| formula | symmetry | system | method | remark | result | experiment |
|---|---|---|---|---|---|---|
| zinc-blende AlP | F$\bar{4}$3m, no. 216 | - | DFT (r2SCAN) | - | high-frequency dielectric constant ε$_∞$ (r2SCAN) 7.32 | electronic permittivity 7.54 |
| K12WO6 | P21/c | - | DFT (r2SCAN) | - | formation enthalpy -1.3 eV per atom | - |
| spinel Ti$_2$MnO$_4$ | - | - | DFT (r2SCAN) | - | smallest principal plasma frequency ħω_p 1.48 eV; principal plasma energy ratio ħω_p,mid/ħω_p,max 1; solar absorption efficiency of a flat surface 72 %; visible light transmittance of a film 200 nm thick 10 %; negative of the ratio of the real to the imaginary part of the permittivity at 555 nm 0.00; reflectance (555 nm) 16 % | - |
| GaCl | Fm$\bar{3}$m, no. 225 | - | r2SCAN+D4 | - | magnetic moment per atom 0.0 μB/atom | - |
| NiBiPb$_6$TlSi$_6$O$_{21}$ | R$\bar{3}$, no. 148 | temperature: 300 | Boltzmann equation in r2SCAN | - | mean relative phonon linewidth at 300 K (r2SCAN) 10.7 % | - |
| In$_5$Pt$_3$Cs$_9$ | P$\bar{6}$m2, no. 187 | - | DFT (r2SCAN) | - | cell volume per atom 73 Å3/atom | - |
| In4S3 | Pnma | - | DFT (r2SCAN) | - | modulus of rigidity 12 GPa; E-modulus 30 GPa | - |
| MoO$_3$ | Ama2, no. 40 | - | hybrid DFT (HSE06) | - | computed energy gap 3.5 eV | MoO3 (α, orthorhombic): band gap 3.0 eV (bulk, approximate value) |
| ordered ZnSn$_{0.5}$Si$_{0.5}$Sb$_2$ | I$\bar{4}$, no. 82 | (121) face | DFT (r2SCAN) | - | E$_{surf}$ 0.6 J/m^2 | - |
| Er2GaSi | Pmc21 | - | r2SCAN+rVV10 | - | incompressibility 91 GPa | - |
| Nb$_2$Ni$_4$O$_9$ | P$\bar{3}$c1, no. 165 | - | r2SCAN+U | - | incompressibility 188 GPa | - |
| MgCoC$_2$O$_6$ | R$\bar{3}$, no. 148 | - | r2SCAN+U | the magnetic order is undecided | maximum magnetic moment on an individual atom 2.65 Bohr magnetons; magnetization 0.38 T; FM stabilisation energy against the most favourable competing order 0.0 meV per magnetic atom | - |